Simulation summary

HfMoB2 (space group Amm2) by PBEsol => bulk modulus B_0 261 GPa
In4AlPAs4 (space group Imm2) by PET-OMAD-S (machine-learned potential) => bulk modulus B_0 58 GPa
Al4AsTe3 (space group I4/mmm) by SevenNet-0 (machine-learned potential) => bulk modulus B_0 31 GPa
AlSc4InN6 (space group P3m1) by PBEsol => bulk modulus B_0 213 GPa
Cd3Hg3S2Se4 (space group P1) by PBEsol => bulk modulus B_0 54 GPa
KBaP (space group F-43m) by PBEsol => bulk modulus B_0 27 GPa
Ba3AsCl3 (space group Pm-3m) by PBEsol => bulk modulus B_0 31 GPa
Ag4In3GaO8 (space group P-3m1) by PBEsol => bulk modulus B_0 129 GPa
Na3Sr3AsSb2 (space group P-62m) by rVV10 => bulk modulus B_0 32 GPa
Co2Sn2Ge (space group P-3m1) by PBEsol => bulk modulus B_0 128 GPa
Hf3VCN2 (space group I4mm) by PBEsol => bulk modulus B_0 229 GPa
TiCoSi (space group P4/nmm) by PBEsol => bulk modulus B_0 184 GPa
RbLiCdO2 (space group P3m1) by MACE-MPA-0 (machine-learned potential) => bulk modulus B_0 49 GPa
PbHfO3 (space group R3c) by PBEsol => bulk modulus B_0 127 GPa [measured: PbHfO3 (orthorhombic perovskite, Pbam): bulk modulus = 142 GPa]
Ti2Au2InGa3 (space group Fmmm) by HSE06 => bulk modulus B_0 123 GPa
Hf2RhCu3 (space group P4mm) by MACE-MPA-0 (machine-learned potential) => bulk modulus B_0 131 GPa
NaSr2InI5Br (space group P1) by PBEsol => bulk modulus B_0 16 GPa
Cs2Ag2SeTe (space group P-6m2) by MACE-MPA-0 (machine-learned potential) => bulk modulus B_0 21 GPa
Nb3VPt6Zn2 (space group I4mm) by PBEsol => bulk modulus B_0 234 GPa
BaCaAlAu2 (space group I-4m2) by PBEsol => bulk modulus B_0 54 GPa
melonite (NiTe2) by PBEsol => bulk modulus B_0 65 GPa [measured: bulk modulus = 53.3 GPa (synchrotron powder XRD at room temperature)]
HgZn3SeTeS2 (space group Pmm2) by PBEsol => bulk modulus B_0 62 GPa
SnPb3Te4 (space group Pm-3m) by PBEsol => bulk modulus B_0 46 GPa
TaTi2SiC4 (space group P3m1) by PET-OMat-S (machine-learned potential) => bulk modulus B_0 177 GPa